Computed values

formula  symmetry  lab value  theory  remark  theoretical electronic band gap [eV]
LuHO  F$\bar{4}$3m  -  DFT (r2SCAN)  -  4.08
Cu$_{2}$Ga$_{4}$(NH$_{3}$)$_{2}$Se$_{7}$  Imm2  -  hybrid DFT (HSE06)  -  0.10
CuBe$_{2}$GaTe$_{4}$  Pc  -  HSE06+D3  -  1.61
Ge$_{3}$Se$_{5}$F$_{2}$  I$\bar{4}$  -  HSE06+D3  -  2.37
La$_{5}$Y$_{3}$O$_{12}$  P1  -  hybrid DFT (HSE06)  -  5.39
chantalite (CaAl$_{2}$SiO$_{4}$(OH)$_{4}$)  -  -  DD-r2SCANH  -  8.93
Bi$_{2}$Se$_{2}$S  R$\bar{3}$m  -  hybrid DFT (HSE06)  without spin-orbit coupling  0.70
CsGaTeSe  C2/c  -  hybrid DFT (HSE06)  -  2.84
WTeSe  P6$_{3}$mc  -  r2SCAN+rVV10  -  0.94
zeta-V$_{2}$O$_{5}$  -  V2O5 (layered bulk V2O5, Pmmn): optical gap 2.35 eV (optical measurement from earlier literature)  hybrid DFT (HSE06)  -  2.85
CdSb$_{2}$O$_{6}$  P2  CdSb2O6 (P-31m): optical gap 3.48 eV (at an unstated temperature, from a diffuse-reflectance Tauc plot, on a powder)  hybrid DFT (HSE06)  -  2.43
SrLaTaO4F2  P-1  -  hybrid DFT (HSE06)  -  5.90
PbHf24Si7O64  P-42m  -  hybrid DFT (HSE06)  -  4.79
CsCa$_{3}$BiTi$_{3}$Ta$_{2}$O$_{16}$  P$\bar{1}$  -  DFT (r2SCAN)  -  2.30
Th3Pd5-type Er$_{3}$Si$_{5}$  -  -  DFT (r2SCAN)  4f levels left out  0.00
MgSn$_{2}$O$_{3}$  Pnma  -  HSE06 with spin-orbit coupling  -  1.61
alpha-BiTaO$_{4}$  -  BiTaO4 (phase not stated): band gap 2.7 eV  hybrid DFT (HSE06)  -  4.54
BaCaSiO$_{4}$  P3m1  -  hybrid DFT (HSE06)  -  6.01
NASICON-type Na$_{4}$Hf$_{2}$Si$_{3}$O$_{12}$  -  -  hybrid DFT (HSE06)  -  6.12
Nb$_{2}$S  Cmcm  -  hybrid DFT (HSE06)  -  0.00
Ge$_{2}$SiN$_{4}$  R$\bar{3}$  -  hybrid DFT (HSE06)  -  4.49
LiZn2InS4  I-4  -  r2SCAN+rVV10  -  2.43
NaLiAl2TiSi3O12  P21  -  DFT (r2SCAN)  -  4.34
ZnB2O4  I-4  -  DD-r2SCANH with spin-orbit coupling  -  8.84
LaMg2Ru3Si3  P4/nmm  -  DFT (r2SCAN)  -  0.00
NaAuIn3Pb  Cmcm  -  revTPSS  -  0.00
Ge$_{3}$B$_{7}$As$_{3}$N$_{7}$  P$\bar{3}$  -  hybrid DFT (HSE06)  -  1.75
SrIn$_{2}$Se$_{4}$  R$\bar{3}$m  -  HSE06+D3  -  0.74
ZnSc$_{4}$Hf(AsO$_{4}$)$_{6}$  Cm  -  evGW0  -  6.24
Ba7LaTa15TcO48  P3  -  PBE0  -  4.56
ordered CdTe$_{0.5}$Se$_{0.25}$S$_{0.25}$  I$\bar{4}$  -  HSE06+D3  -  1.64
ordered In$_{3}$AsSe$_{2.5}$S$_{0.5}$  Pm  -  hybrid DFT (HSE06)  -  0.00